Q: What does PBE+D3(BJ) give for a 2D form of GaTeCl (space group Pnnm, No. 58) (1 layer)?
A: The cleavage energy is 0.26 J/m2.

Q: What does PBEsol give for the rutile SnO2(100) surface (7.2 Å film)?
A: The electron affinity is 6.39 eV.
Experimentally, SnO2 (P42/mnm) has an electron affinity of 4.8 eV.

Task: estimate the PBE result for In incorporated on the Zn sublattice (site 1 of 3) in ordered Mg0.25Zn0.75O (space group P3m1, No. 156) (8.33% In).
Answer: calculated widest gap near the Fermi level 0.869 eV and calculated gap between filled and empty levels 0.000 eV
Experiment gives Mg0.25Zn0.75O (alloy, wurtzite, P63mc) a band gap of 3.8 eV (film, 300 K, optical absorption).

Q: What does PBEsol give for AlB2-type CrB2 (space group P6/mmm)?
A: The net magnetic moment is 0.20 μB/atom.

Q: What does PBEsol give for W2B (space group I4/mcm, No. 140)?
A: The density of states within about 0.2 eV of the Fermi level is 0.575 states/eV per atom.

Q: What does r²SCAN give for Pt8GeSi7 (space group Pm)?
A: The volume is 15.3 Å³/atom.

Q: What does PBE give for Ga incorporated on the Zn sublattice in ordered Mg0.5Zn0.5Se (space group R-3m, No. 166) (1 in 7)?
A: The substitution energy is 0.19 eV.

Task: estimate the WC result for the NaTl-type LiCd(111) surface (space group Fd-3m, No. 227) (3.9 Å film).
Answer: density of states within about 0.2 eV of the Fermi level 0.523 states/eV per atom

Task: estimate the LDA result for Bi incorporated on the Sn sublattice in ZrSnS2Se2 (space group P3m1, No. 156) (1 in 4) (remark: doubtful).
Answer: net spin moment of the cell 0.004 μB and largest spin moment on one atom 0.000 μB

Task: estimate the PBE result for a neutral Si-site vacancy in sinoite (Si2N2O) (30-atom cell).
Answer: calculated widest gap near the Fermi level 4.294 eV and calculated gap between filled and empty levels 0.231 eV

Q: What does r²SCAN give for a neutral Ce-site vacancy in CeAgZnAs2 (space group P3m1, No. 156) (30-atom cell, from the pure elements) (remark: doubtful: it includes the strain energy of another functional's geometry)?
A: The formation energy is 3.54 eV.

Task: estimate the SevenNet-l3i5+D3(BJ) (machine-learned potential) result for Hg2MgZn2S2Te3 (space group Pm).
Answer: volume 27.9 Å³/atom